trigonal AgCuAu3Sn3 in P3m1, trigonal, +3% (10-10) biaxial strain by GGA-PBEsol (remark: doubtful) -> strain energy E_s 6.691 meV/atom
CsKCuBrCl6 in I-4m2 by HSE (remark: doubtful: the cell may not be fully relaxed) -> calculated bandgap energy 1.47 eV
tetragonal Mn2PdFe9 in P4/mmm, tetragonal by GGA-PBEsol -> DOS near E_F (about ±0.4 eV) 1.231 states/eV per atom, spin polarisation near the Fermi level 15.86 %, largest local spin magnetic moment μ_spin 2.477 Bohr magnetons
Bi2Te3-type indium(III) telluride by r2SCAN+D3(BJ) -> a 4.268 angstrom, unit cell dimension c 29.34 angstrom, density 6.593 g/cm³, average nearest-neighbor distance ⟨d_NN⟩ 2.931 angstrom, smallest first-neighbour distance of tellurium 2.878 angstrom, longest Te bond length in the first coordination shell 3.144 angstrom [lab value: a = 4.27, c = 29.65 Å (tetradymite type, high-pressure phase); In2Te3 (cubic, F-43m): density = 5.75 g/cm³ (298 K)]
monoclinic Sn3HfSSe7 in Cm, monoclinic, -0.5% strain applied along the [010] axis by GW (G0W0 from r2SCAN) -> calculated bandgap energy 0.61 eV
tetragonal Mn2AlGa in P4/mmm, tetragonal by PBEsol+DMFT -> largest lasting magnetic moment of any d shell in the paramagnetic regime 2.637 Bohr magnetons, instantaneous d-shell moment (maximum over sites) 3.026 Bohr magnetons
orthorhombic Pb2SnS3 in Pmmn, orthorhombic, +0.5% (001) biaxial strain by HSE -> average volume per atom 27.0 Å3/atom
tetragonal RhCo3Ni2Ga6 in I4/mmm, tetragonal, (110) plane strained biaxially by +3%, remaining dimensions unchanged by r²SCAN -> DOS near E_F (about ±0.4 eV) 0.366 states/eV per atom, spin polarisation near the Fermi level 2.28 %, largest local spin magnetic moment μ_spin 1.281 Bohr magnetons, strain energy E_s 23.29 meV/atom, average in-plane stress (tensile positive) 9.512 GPa
rhombohedral K2FeRuO6 in R3m, rhombohedral by GGA-PBEsol -> DOS near E_F (about ±0.2 eV) 0.347 states/eV per atom, spin polarisation near the Fermi level -23.79 %, largest local spin magnetic moment μ_spin 1.163 Bohr magnetons
triclinic C5H9NSe3S in P1, triclinic by r2SCAN+D3(BJ) -> calculated bandgap energy 1.88 eV
rhombohedral ZrSn2S6 in R-3, rhombohedral by rVV10 -> second-order elastic constant C33 32.96 GPa, second-order elastic constant C44 8.60 GPa, Hill-averaged Poisson ratio 0.280
tetragonal Fe3Zn in I4/mmm, tetragonal by r²SCAN (remark: doubtful: it relaxed to a cell whose proportions differ from the given one's by over 8%) -> E_f 0.04 eV atom⁻¹
tetragonal carbon ditelluride (CTe2) in P42/mnm, tetragonal by r2SCAN+D3(BJ) -> average volume per atom 36.4 Å3/atom
NiS2 in P63mc by rVV10 -> bulk modulus B 57 GPa [lab value: NiS2 (vaesite, Pa-3): bulk modulus = 109 GPa (isothermal, linear P-V fit to 4 GPa, static compression)]
tetragonal germanium ditelluride (GeTe2) in I-42d, tetragonal by WC -> shear modulus (VRH average) 16.66 GPa, Young's modulus (Voigt–Reuss–Hill average) 40.55 GPa, second-order elastic constant C11 37.08 GPa, second-order elastic constant C12 9.08 GPa, second-order elastic constant C13 21.48 GPa, second-order elastic constant C33 44.79 GPa
orthorhombic Ag2SnSe2Te in Cmc21, orthorhombic, at 0.5 GPa by PBE0-1/3 -> calculated bandgap energy 2.11 eV
cubic Y4Ir7Pb6 in Im-3m, cubic, +0.5% strain applied along the [001] axis by r²SCAN -> DOS near E_F (about ±0.4 eV) 0.378 states/eV per atom, strain energy E_s 0.320 meV/atom, longitudinal stress in uniaxial tension (+) or compression (−) 0.964 GPa
rhombohedral CsRb2Ag3As2 in R-3m, rhombohedral, (0001) plane strained biaxially by -4.5%, remaining dimensions unchanged by HSE -> calculated bandgap energy 1.75 eV
V4CuAgGa2 in Pm by r²SCAN -> E_f -0.05 eV atom⁻¹
orthorhombic Sc2GaSb in Cmcm, orthorhombic, -1.2% strain applied along the [001] axis by r²SCAN -> average volume per atom 22.7 Å3/atom
monoclinic C14H8Te2 in P21/c, monoclinic by r2SCAN+D4 -> lowest optical-branch frequency at the BZ center (negative for an imaginary mode) 19.77 cm-1, mean electronic dielectric constant ε_∞ 3.660, long-wavelength refractive index n_∞ averaged over polarisation directions 1.913
MgCdZnSe3 in P63mc by GGA-PBEsol -> second-order elastic constant C13 37.17 GPa, second-order elastic constant C33 93.23 GPa, second-order elastic constant C44 14.51 GPa, Hill-averaged Poisson ratio 0.353, isotropic aggregate V_P 4.019 km/s, transverse wave speed c_T in a polycrystalline solid 1.913 km/s
orthorhombic Mg5TeSe4 in Immm, orthorhombic, -1% (100) biaxial strain by r2SCAN+SOC -> calculated bandgap energy 1.51 eV
orthorhombic indium monosulfide (InS) in Pnnm, orthorhombic, -3% strain applied along the [100] axis by HSE -> calculated E_g^dir 2.616 eV, m_h* (harmonic average over directions) 0.564 m_0, strain energy E_s 0.960 meV/atom, longitudinal stress in uniaxial tension (+) or compression (−) -0.338 GPa [lab value: unstrained InS (orthorhombic, Pnnm): smallest direct gap = 2.58 eV (single crystal, 10 K, optical absorption)]
monoclinic C8H4P2 in P21/c, monoclinic by LDA (remark: doubtful) -> m_e* 1.43 m_0
monoclinic Zr2WCo3AlGe2 in Pm, monoclinic by PET-OMat-S (machine-learned potential) -> E_f -0.36 eV atom⁻¹
cubic CoCu4In in F-43m, cubic by r²SCAN (remark: doubtful: the cells may be in different spin or electronic states, so their differences needn't come from the stated change) -> density 9.007 g/cm³, average nearest-neighbor distance ⟨d_NN⟩ 2.538 angstrom, smallest first-neighbour distance of indium 2.824 angstrom, longest In bond length in the first coordination shell 2.948 angstrom
monoclinic Pb3S2Br2 in C2/m, monoclinic by MACE-MPA-0 (machine-learned potential) -> E_f -0.78 eV atom⁻¹
tetragonal RbKCdO2 in I4mm, tetragonal, +3% (001) biaxial strain by HSE -> average volume per atom 24.7 Å3/atom
Ga5AlAs4Sb2 in P3m1 by r²SCAN -> E_f -0.35 eV atom⁻¹
orthorhombic LuNiAl2 in Cmcm, orthorhombic by SevenNet-l3i5 (machine-learned potential) -> average volume per atom 17.1 Å3/atom
tetragonal Ca2Pt4AgSb3 in P-4m2, tetragonal by PET-OMat-S (machine-learned potential) (remark: without LO-TO splitting) -> ω_max(Γ) 212 cm-1